Computed values

Task: estimate the HSE06@PBE result for ZnO (P42/mnm, #136) (+3% equibiaxial strain in (001), other strain components zero).
Answer: calculated direct gap Eg,dir 2.418 eV
In the lab, unstrained ZnO (P63mc) shows a band gap of 3.2 eV (300 K).

Q: What does PBE+D3(BJ) give for LaGaAlSb3 (P3m1, #156)?
A: The calculated direct gap Eg,dir is 0.442 eV.

Task: estimate the HSE06@PBE result for PHF2 (P212121, #19).
Answer: calculated direct gap Eg,dir 4.272 eV

Q: What does HSE06@PBE give for WMoS2Se2 (P3m1, #156) (-2% (0001) biaxial strain)?
A: The calculated direct gap Eg,dir is 1.940 eV.
As measured, WMoS2Se2 (alloy, P63/mmc) has an optical gap of 1.74 eV (nanostructure, UV-Vis absorbance).

Q: What does GW (G₀W₀@PBE) give for LaB3O6 (C2) (remark: doubtful)?
A: The calculated direct gap Eg,dir is 10.17 eV.

Task: estimate the HSE06@PBE result for SrCaPt3O8 (R3m) (-1.6% uniaxial strain along [11-20]).
Answer: calculated direct gap Eg,dir 2.676 eV

Q: What does GGA-PBEsol give for ScBiO2Te (I4mm, #107) (-3% (110) biaxial strain)?
A: The calculated direct gap Eg,dir is 1.591 eV.

Task: estimate the GGA-PBE result for Cs2Sn2Cl3Br3 (P4mm, #99).
Answer: calculated direct gap Eg,dir 0.668 eV
In experiments on CsSnCl1.5Br1.5 (alloy, Pm-3m), the band gap is 2.26 eV (diffuse reflectance).

Q: What does GGA-PBE give for γ-TeO2 (+1.5% (001) biaxial strain)?
A: The calculated direct gap Eg,dir is 3.123 eV.
In experiments on unstrained TeO2 (alpha-TeO2 (paratellurite), P41212), the smallest direct gap is 3.79 eV (powder, diffuse reflectance spectroscopy).

Task: estimate the HSE06@PBE result for rock-salt SrTe (Fm-3m, #225).
Answer: calculated direct gap Eg,dir 3.237 eV
In the lab, it shows a smallest direct gap of 3.6 eV (optical spectroscopy).

Task: estimate the PW91 result for a sheet of GaS (+0.8% uniaxial strain along a shortest lattice vector).
Answer: calculated direct gap Eg,dir 2.209 eV

Q: What does HSE06@PBE give for MoSSe (P63mc) (+1.5% biaxial strain in the (0001) plane)?
A: The calculated direct gap Eg,dir is 1.906 eV.

Q: What does LDA give for Pb2SiGeO8 (Pm, #6) (at the lattice parameters of Sn2SiGeO8)?
A: The calculated direct gap Eg,dir is 0.562 eV.

Q: What does LDA give for cotunnite-type SrH2?
A: The calculated direct gap Eg,dir is 3.567 eV.

Task: estimate the GGA-PBE result for In2GaAl3P2N4 (P1).
Answer: calculated direct gap Eg,dir 1.445 eV

Task: estimate the SCAN result for Cu2CaO2 (C2/c) (on the lattice of Cu2PbO2).
Answer: calculated direct gap Eg,dir 1.672 eV